DFT results

Ni6BSn2 (space group No. 189)
functional: MACE-MPA-0 (machine-learned potential)
shear modulus (Hill average): 38.38 GPa
Young's modulus (Hill average): 105.8 GPa
elastic constant C11: 192.5 GPa
elastic constant C12: 141.9 GPa
elastic constant C13: 120.9 GPa
elastic constant C33: 166.8 GPa

Cs2RbVF7 (space group No. 127)
functional: DFT (r2SCAN)
largest spin moment on one atom: 0.960 μB

ordered Ta0.5Nb0.5P (space group No. 187)
functional: PET-OMat-S (machine-learned potential)
formation energy: -0.96 eV per atom

Cs2Te (space group P63/mmc)
functional: DFT-LDA
formation energy: -1.21 eV per atom
measured: Cs2Te (Pnma): formation enthalpy = -361.42 kJ/mol (solution calorimetry)

VPtSSe3 (space group No. 156), shear strain of +3% between the [1-100] and [0001] directions
functional: hybrid DFT (HSE06)
net magnetic moment: 0.25 μB per atom

PdNiSi2 (space group No. 11), (001) biaxial strain, ε = -0.5%
functional: DFT (PBEsol)
density of states within about 0.2 eV of the Fermi level: 0.333 states/eV per atom
energy relative to the unstrained cell: 0.501 meV/atom
mean in-plane stress, positive in tension: -1.144 GPa

NaHSO4 (space group P21/c)
functional: LAK
remark: doubtful: it includes the strain energy of another functional's geometry
formation energy: -1.69 eV per atom
measured: NaHSO4 (P-1): formation enthalpy = -1.6664 eV/atom (298 K)

CaNiSi2O6 (space group C2/c)
functional: PBE+U
lattice constant a: 9.873 Å
lattice constant b: 8.985 Å
lattice constant c: 5.301 Å
β of the conventional cell: 106.2 °
measured: a = 9.734, b = 8.891, c = 5.228 Å (single crystal, single-crystal X-ray diffraction, on the paper's own axes)

chromium diiodide (space group No. 4), -1% axial strain in the [100] direction
functional: DFT-LDA
net magnetic moment: 0.00 μB per atom

W2V2S5Te3 (space group Cm), -2.4% biaxial strain in the (100) plane
functional: PBE+D3(BJ)
energy relative to the unstrained cell: 10.22 meV/atom
mean in-plane stress, positive in tension: -3.193 GPa

ordered GeS0.25Te0.75 (space group No. 6)
functional: DFT (PBEsol)
volume: 24.8 Å³ per atom

yttrium tantalate (space group No. 4), (001) biaxial strain, ε = +1%
functional: revPBE
mean electron effective mass: 1.34 electron masses

beta-tin (space group No. 141), (001) biaxial strain, ε = +1%
functional: DFT (PBEsol)
volume: 27.2 Å³ per atom
measured: unstrained Sn (I41/amd): volume = 27.06 Å³/atom (298 K, diffraction)

4H-silicon carbide
functional: PET-MAD-S 1.6+D3(BJ) (machine-learned potential)
volume: 10.2 Å³ per atom
measured: SiC (R3m): volume = 10.36 Å³/atom (diffraction)

ordered Hg0.5Zn0.5O (space group No. 65)
functional: DFT (PBE)
volume: 15.9 Å³ per atom

HCrSe2 (space group Cmcm)
functional: PET-OMat-S (machine-learned potential)
shear modulus (Hill average): 21.47 GPa
Young's modulus (Hill average): 56.85 GPa
Poisson's ratio (Hill average): 0.324
longitudinal speed of sound in a polycrystal: 4.223 km/s
transverse speed of sound in a polycrystal: 2.156 km/s
elastic Debye temperature: 269.7 K

Cu2H2OS (space group No. 6), (001) biaxial strain, ε = +0.8%
functional: MACE-MPA-0 (machine-learned potential)
remark: without LO-TO splitting
highest zone-center phonon frequency: 3477 cm⁻¹

CoCdB2 (space group No. 38)
functional: DFT (PBEsol)
longest distance from Cd to its first shell of neighbours: 2.998 Å

Ti2O3 (space group R-3c), at 15 GPa
functional: DFT (PBEsol)
volume: 9.6 Å³ per atom
measured: Ti2O3 (R-3c) at ambient pressure: volume = 10.44 Å³/atom (diffraction)

SiNbTa2O8 (space group No. 115)
functional: PET-OMat-S (machine-learned potential)
volume: 10.7 Å³ per atom

ordered W0.75Mo0.25Te2 (space group No. 6)
functional: vdW-DF-cx
volume: 25.5 Å³ per atom

NiMo2 (space group Fm-3m)
functional: WC
density of states within about 0.2 eV of the Fermi level: 1.256 states/eV per atom
mean Fermi velocity: 3.616 10⁵ m/s

VSnS4 (space group No. 156), cell parameters taken from VSnSe4
functional: DFT-LDA
net magnetic moment: 0.17 μB per atom

Hf2ZrTiO8 (space group Pmm2), +2% biaxial strain in the (001) plane
functional: DFT (PBE)
hole mass (harmonic mean over directions): 2.598 m_e
energy relative to the unstrained cell: 4.708 meV/atom
mean in-plane stress, positive in tension: 1.929 GPa

rutile germanium oxide
functional: DFT (r2SCAN)
shear modulus (Hill average): 148.6 GPa
Young's modulus (Hill average): 372.5 GPa
elastic constant C11: 328.0 GPa
elastic constant C12: 185.5 GPa
elastic constant C13: 179.2 GPa
measured: shear modulus = 150 GPa (tetragonal), Young's modulus = 378 GPa (tetragonal, isotropic average), C11 = 337.2 GPa (rutile structure, 298 K), C12 = 188.2 GPa (single crystal, ultrasonics), C13 = 187.4 GPa (rutile structure, 298 K)

ordered Hf0.75Zr0.25O2 (space group No. 111), +1% axial strain in the [001] direction
functional: DFT (PBE)
energy relative to the unstrained cell: 0.767 meV/atom
uniaxial stress, positive in tension: 2.238 GPa

MnFe2Ni9 (space group Cmmm), at 9 GPa
functional: DFT (r2SCAN)
net magnetic moment: 1.31 μB per atom

Rb5CuSe3 (space group No. 189), (11-20) biaxial strain, ε_∥ = +3%, ε_⊥ = 0
functional: PET-OMat-S (machine-learned potential)
remark: without LO-TO splitting
highest zone-center phonon frequency: 152 cm⁻¹

Ta3Co3GeSi2 (space group P-6)
functional: DFT (PBE)
density of states within about 0.2 eV of the Fermi level: 0.755 states/eV per atom

erniggliite (Tl2As2SnS6), (0001) biaxial strain, ε_∥ = +2.4%, ε_⊥ = 0
functional: DFT (r2SCAN)
mean distance to the nearest neighbour: 2.486 Å
shortest distance from S to its first shell of neighbours: 2.267 Å
longest distance from S to its first shell of neighbours: 2.267 Å

ordered Hf0.5Zr0.5O2 (space group No. 59)
functional: DFT (r2SCAN)
remark: doubtful
hole mass (harmonic mean over directions): 1.584 m_e

CdSnSe2 (space group No. 187)
functional: MACE-MPA-0 (machine-learned potential)
formation energy: -0.40 eV per atom